Calculated properties

| crystal | space group | case | method | remark | result | experimental value |
|---|---|---|---|---|---|---|
| hexagonal tantalum diboride (TaB2) | P6/mmm, no. 191 | using the CrB2 cell parameters | DFT (PBEsol) | - | C13 495.8 GPa; C33 1084 GPa; C44 502.3 GPa; νH 0.249; longitudinal sound speed in the polycrystalline material 8.945 km s⁻¹; transverse sound velocity vt of the polycrystalline aggregate 5.174 km s⁻¹ | - |
| monoclinic Ge2Sb4SeTe7 | Pm, no. 6 | under +1.12% shear between [010] and [001] | GW (G0W0@HSE06) | doubtful | calculated band gap 0.48 eV | - |
| monoclinic CH7N7O4 | Pc, no. 7 | - | HSE06+D3(BJ) | doubtful: the cell isn't fully relaxed | calculated minimum direct band gap 4.153 eV; hole conductivity effective mass (directional harmonic mean) 5.166 m_0 | - |
| Sc2GeTe | P3m1 | P3m1 order with 38% unlike pairs | BEEF-vdW | doubtful: it includes the strain energy of another functional's geometry | energy per atom referenced to the P63/mmc atomic arrangement 116.6 meV atom⁻¹ | - |
| MgS | F-43m | - | evGW@r2SCAN | - | calculated minimum direct band gap 6.058 eV | - |
| cubic PdRhTi6 | Pm-3, no. 200 | using the V6RhPd cell parameters | r2SCAN meta-GGA | - | longitudinal sound speed in the polycrystalline material 6.644 km s⁻¹; transverse sound velocity vt of the polycrystalline aggregate 2.489 km s⁻¹; elastic Debye temperature θD 353.2 K | - |
| PdPtGe | P63mc | -1.2% biaxial strain in the (0001) plane | SCAN | - | density of states N(E) averaged over approximately EF ± 0.2 eV 0.318 states/eV per atom | - |
| tetragonal TiErSi | P4/nmm, no. 129 | - | DFT (PBEsol) | - | lattice constant a 3.983 Å; c-axis length 7.528 Å; theoretical density 6.765 g/cm^3; avg. NN distance rNN 2.751 Å; shortest center-to-vertex distance in the Si coordination polyhedron 2.662 Å; maximum distance from Si to its first-shell neighbors 3.195 Å | a = 4.003 Å (powder X-ray diffraction) |
| orthorhombic tin monoxide (SnO) | Pmn21, no. 31 | under +4.5% shear between [100] and [001] | mTASK | - | hole conductivity effective mass (directional harmonic mean) 0.700 m_0 | - |
| cubic InNiPdMg | F-43m, no. 216 | - | r2SCAN meta-GGA | - | bulk modulus B0 122 GPa | - |
| trigonal PtSnHfTe6 | P3m1, no. 156 | - | SCAN+rVV10 | - | density of states N(E) averaged over approximately EF ± 0.2 eV 0.305 states/eV per atom | - |
| monoclinic Ga3In2P4As | Cm, no. 8 | uniaxial strain ε = +2% along [100] | HSE06 hybrid DFT | - | calculated minimum direct band gap 1.542 eV; strain energy 3.593 meV atom⁻¹; stress along the uniaxial loading direction (positive for tension) 2.669 GPa | - |
| tetragonal Pd2FeMn | I4/mmm, no. 139 | - | HSE06 hybrid DFT | not the ground state | calculated band gap 0.00 eV | - |
| rhombohedral Pb2SnFeO6 | R-3, no. 148 | R-3-ordered, unlike-pair fraction 0% | rVV10 | - | total magnetic moment per atom 0.20 μ_B/atom | - |
| NbWMo2 | Fm-3m | - | r2SCAN meta-GGA | - | theoretical density 12.03 g/cm^3; avg. NN distance rNN 2.759 Å; lattice constant a 6.372 Å; mean bond length between the Mo site and its 8 nearest neighbours 2.759 Å | - |
| orthorhombic B3P2As | Pmm2, no. 25 | - | DFT (PBEsol) | - | lattice constant a 3.256 Å; cell length b 9.769 Å; c-axis length 4.607 Å; theoretical density 3.837 g/cm^3; avg. NN distance rNN 1.974 Å; shortest center-to-vertex distance in the B coordination polyhedron 1.948 Å | - |